Simulation summary

We ran AM05 on Bi3AlO (Pm-3m) and found that its volume is 23.4 Å³ per atom. When SnPtTe4 (C2/m) is calculated with r2SCAN+rVV10, the volume is 29.1 Å³ per atom. We ran rMS-RPBEl on Sc3InGaN5 (Imm2) and found that its volume is 11.6 Å³ per atom. When Ga6AlAsSb6 (R3m) (+2% biaxial strain in the (0001) plane) is calculated with r2SCAN, the volume is 29.0 Å³ per atom. When stolzite (lead tungstate) (+1% uniaxial strain parallel to [001]) is calculated with PBEsol, the volume is 14.9 Å³ per atom. As measured, unstrained PbWO4 (I41/a) has a volume of 15.04 Å³/atom (290 K, diffraction). We ran HSE06 on SnAu (R-3m) (remark: doubtful: it relaxed to a cell whose proportions differ from the given one's by over 8%) and found that its volume is 22.5 Å³ per atom. Experiment gives SnAu (P63/mmc) a volume of 22.35 Å³/atom (diffraction). We ran BEEF-vdW on TiPo (P63/mmc) and found that its volume is 24.0 Å³ per atom. When TiPo (P63/mmc) is measured, the volume is 22.66 Å³/atom (diffraction). When AlIn3Ge4O14 (R-3m) is calculated with PBEsol, the volume is 10.3 Å³ per atom. We ran OFR2 on FeCo2InN (P4/mmm) (remark: doubtful) and found that its volume is 11.2 Å³ per atom. When InGa4As3Sb2 (Imm2) is calculated with r2SCAN, the volume is 26.3 Å³ per atom. We ran HSE06 on Ca4GeTe2S3 (C2) (-2.4% uniaxial strain along [100]) and found that its volume is 26.4 Å³ per atom. We ran MACE-MPA-0 (machine-learned potential) on Ta4Pd3Au (Pm) and found that its volume is 16.9 Å³ per atom.